formula  space group  method  volume [Å³ per atom]  expt.
C2H5ClZn  Pbca, no. 61  r²SCAN+rVV10  10.7  volume = 11.48 Å³/atom (140 K, diffraction)
Fe-Rh-Ir compound FeRhIr2  I4/mmm, no. 139  r²SCAN  13.7  -
Pt-Zn-In compound PtZnIn4  P4/mmm, no. 123  r²SCAN  22.3  -
Ta-Re-Be compound TaRe3Be8  P3m1, no. 156  r²SCAN  10.1  -
Na2CrZr2S6 (sodium chromium zirconium sulfide)  C2/m, no. 12  r²SCAN  20.9  -
Sr-Ag-Ga compound Sr3Ag9Ga2  Immm, no. 71  r²SCAN  22.4  -
ZrAgZn14  Amm2  r²SCAN  15.3  -
LaAmO4 (lanthanum americium oxide)  R-3m, no. 166  r²SCAN  13.9  -